Calculated properties

Task: estimate the vdW-DF2 result for CeCo3B2 (#191).
Answer: average volume per atom 11.8 Å³/atom
As measured, CeCo3B2 (P6/mmm) has a volume of 11.23 Å³/atom (diffraction).

Q: What does optB88-vdW give for half-Heusler LuPtBi (#216)?
A: The formation enthalpy is -0.98 eV/atom.

Task: estimate the MACE-MPA-0 (a learned potential that was trained on PBE), at its own relaxed structure and not DFT's result for Sr(OH)2 (Pnma).
Answer: formation enthalpy -1.80 eV/atom
In experiments on it, the formation enthalpy is -1.99 eV/atom (298 K).

Task: estimate the revTPSS result for zinc-blende BeSe (F-43m).
Answer: formation enthalpy -0.83 eV/atom

Q: What does vdW-DF2, under hydrostatic pressure give for xenotime terbium phosphate?
A: The B0 is 130 GPa.

Q: What does r2SCANh give for hexagonal Na3Sb (P63/mmc)?
A: The unit-cell edge length a is 5.328 Å and the cell parameter along the c axis is 9.473 Å.
Experimentally, Na3Sb (P63/mmc) has a = 5.355, c = 9.496 Å (Na3As type).

Task: estimate the rev-vdW-DF2 result for rock-salt lead selenide (#225).
Answer: B0 51 GPa
In the lab, it shows a bulk modulus of 48.5 GPa.

Task: estimate the HISS result for hexagonal YAlO3 (P63/mmc) (on the r2SCAN structure).
Answer: theoretical band gap 6.37 eV

Q: What does BLYP give for B1 potassium iodide?
A: The formation enthalpy is -1.59 eV/atom.
Measurements on KI (Fm-3m) find a formation enthalpy of -78.3 kcal/mol (NaCl type, 298 K).

Q: What does GLLB-SC give for B2 cesium auride (at the r²SCAN equilibrium geometry)?
A: The theoretical smallest direct gap is 3.54 eV.

Task: estimate the revPBE result for elpasolite cesium sodium bismuth chloride.
Answer: formation enthalpy -1.60 eV/atom

Q: What does LDA give for orthorhombic palladium disulfide?
A: The average volume per atom is 17.6 Å³/atom.
In experiments on it, the volume is 18.99 Å³/atom (diffraction).

Q: What does PBE0 give for tetragonal thallium monosulfide (#140)?
A: The theoretical smallest direct gap is 2.25 eV.
Measurements on TlS (α-NaFeO2 type, R-3m) find an optical gap of 1.0 eV (normal conditions, approximate, optical absorption).

Task: estimate the LDA result for BaTm2ZnO5 (Pnma).
Answer: high-frequency dielectric constant 4.58

Task: estimate the r2SCANh result for yttrium gallium garnet (Y3Ga5O12).
Answer: C33 297 GPa, C44 96.8 GPa and C66 96.8 GPa
Experimentally, Y3Ga5O12 (Ia-3d) has a C44 of 95.47 GPa (ultrasonic velocities).

Task: estimate the MACE-MPA-0 (a learned potential that was trained on PBE), at its own relaxed structure and not DFT's result for orthorhombic palladium monogermanide.
Answer: average volume per atom 16.5 Å³/atom
As measured, PdGe (Pnma) has a volume of 15.75 Å³/atom (diffraction).

Task: estimate the PBE0 result for B1 lithium fluoride.
Answer: average volume per atom 8.1 Å³/atom
Measurements on it find a volume of 8.17 Å³/atom (diffraction).

Task: estimate the HSE06+D3 result for TiNiSb (#216).
Answer: average volume per atom 16.4 Å³/atom
In the lab, TiNiSb (F-43m) shows a volume of 16.92 Å³/atom (diffraction).

Q: What does vdW-DF3-opt2 give for lanthanum rhodate (#62)?
A: The average volume per atom is 12.5 Å³/atom.
Experimentally, it has a volume of 12.43 Å³/atom (294 K, diffraction).

Q: What does PBE0 give for BaZnOS (Cmcm)?
A: The formation enthalpy is -1.95 eV/atom.

Task: estimate the r2SCAN+D4 result for hcp osmium.
Answer: sound velocity, longitudinal 6.01 km s⁻¹, speed of sound (shear) 3.55 km s⁻¹ and Debye temperature θD 486 K
In the lab, it shows a longitudinal speed of sound of 5750 m/s (polycrystal, 293 K), a transverse speed of sound of 3340 m/s, or 3.34 km/s (hcp) and a Debye temperature of 500 K (hexagonal).

Task: estimate the RPBE result for LiEuPSe4 (#40) (remark: it relaxed far from the starting structure).
Answer: unit-cell edge length a 9.260 Å, unit-cell edge length b 10.371 Å and cell parameter along the c axis 9.120 Å
Measurements on it find a = 10.559, b = 10.415, c = 6.492 Å (crystal structure refinement, on the paper's own axes).

Q: What does PBE0 give for rock-salt VO (Fm-3m)?
A: The Debye temperature θD is 663 K.
In the lab, VO (Fm-3m) shows a Debye temperature of 614 K.

Task: estimate the PBE0 result for rock-salt lithium bromide (remark: of the electrons alone, at long wavelengths).
Answer: optical refractive index 1.80 and birefringence 0.000
Experiment gives it a refractive index of 1.784 (cubic, at 589 nm).

Task: estimate the PBEsol result for B2 RhAl (Pm-3m).
Answer: unit-cell edge length a 2.973 Å
As measured, RhAl (Pm-3m) has a = 2.986 Å (CsCl type).

Q: What does revPBE+D3 give for D022 TaPd3 (#139)?
A: The unit-cell edge length a is 3.862 Å and the cell parameter along the c axis is 7.935 Å.
Experiment gives it a = 3.89 Å (TiAl3 type (DO22)).

Q: What does rVV10 give for cerium tetraboride (#127)?
A: The spin moment at the Ce site is 0.00 Bohr magnetons.

Task: estimate the r2SCAN+D3 result for Ba2TiGe2O8 (Cmm2) (remark: of the electrons alone, at long wavelengths).
Answer: optical refractive index 1.82 and birefringence 0.0342

Q: What does vdW-DF2 give for inyoite (CaB3O3(OH)5·4H2O)?
A: The isotropic shear modulus is 12.4 GPa, the effective isotropic Young modulus Y is 32.4 GPa, the Poisson's ratio of a randomly oriented polycrystal is 0.308, the C11 is 52.0 GPa, the C12 is 15.4 GPa and the C13 is 19.5 GPa.

Task: estimate the r2SCAN+rVV10 result for GdPdBi (F-43m).
Answer: unit-cell edge length a 6.694 Å
When GdPdBi (F-43m) is measured, a = 6.68 Å (single crystal, XRD on crystal facets).

Q: What does HSE06 give for TlInP2Se6 (P-1) (remark: it relaxed far from the starting structure)?
A: The theoretical band gap is 2.41 eV.

Task: estimate the AM05 result for paramelaconite (Cu4O3).
Answer: unit-cell edge length a 5.837 Å and cell parameter along the c axis 9.723 Å
Measurements on Cu4O3 (I41/amd) find a = 5.84, c = 9.93 Å (paramelaconite, tetragonal).